First-principles data

At the r²SCAN+U level, melilite-type Ba2FeGe2O7 shows a rms displacement at 298 K (Ba, c) of 0.095 Å, a rms displacement at 298 K (Ba, perpendicular to c) of 0.099 Å, a rms displacement at 298 K (Fe, c) of 0.117 Å, a rms displacement at 298 K (Fe, perpendicular to c) of 0.085 Å, a rms displacement at 298 K (Ge, c) of 0.078 Å and a rms displacement at 298 K (Ge, perpendicular to c) of 0.082 Å.
According to r²SCAN with spin–orbit coupling, holes in NaDyS2 (R-3m) has a Seebeck coefficient at 900 K (doping 1e+18 per cm³) of 765 μV/K, a Seebeck coefficient at 900 K (doping 1e+19 per cm³) of 567 μV/K, a Seebeck coefficient at 900 K (doping 1e+20 per cm³) of 372 μV/K and a Seebeck coefficient at 900 K (doping 1e+21 per cm³) of 190 μV/K.
Experimentally, NiCN2 (P63/mmc) has a volume of 9.98 Å³/atom (293 K, diffraction). At the r2SCAN meta-GGA level, NiCN2 (P63/mmc) shows a volume of 9.8 Å³ per atom.
At the r²SCAN+U and HSE06 level, MnHfTiO6 (P42nm) (remark: signs depend on the cell's orientation) shows a piezoelectric strain coefficient (d15) of -0.8 pC/N, a piezoelectric strain coefficient (d31) of 0.0 pC/N and a piezoelectric strain coefficient (d33) of -0.5 pC/N.
At the r2SCAN meta-GGA level, Ti2GaN (P63/mmc) shows a highest phonon frequency of 615 cm-1, a mean phonon frequency of 316 cm-1, a Debye temperature of the mean phonon frequency of 607 K, a widest phonon gap of 157 cm-1, a zero point energy of 58.8 meV/atom and an isochoric specific heat at 298 K of 0.449 J/(g K).
According to r2SCAN meta-GGA, FeTiTe (F-43m) has an electronic permittivity of 19.2, an ionic permittivity of 16.1, a refractive index of 4.38, a birefringence of 0.000, a reflectance below the gap of 0.395 and an electronic polarisability of 10.2 Å³ per formula unit.
At the r²SCAN+rVV10 level, Ge2SbSe3 (P21/m) (at 600 K) (remark: metallic, and in good metals electrons carry most of the heat; the lattice part leaves out scattering by electrons, so may be too high) shows a lattice thermal conductivity (b) of 1.8 W/(m K).
According to r2SCAN meta-GGA, Ba3ZnRu2O9 (P63/mmc) has a vibrational free energy (50 K) of 55 meV/atom, a vibrational free energy (100 K) of 52 meV/atom, a vibrational free energy (200 K) of 40 meV/atom, a vibrational free energy (298 K) of 19 meV/atom, a vibrational free energy (600 K) of -84 meV/atom and a vibrational free energy (1000 K) of -277 meV/atom.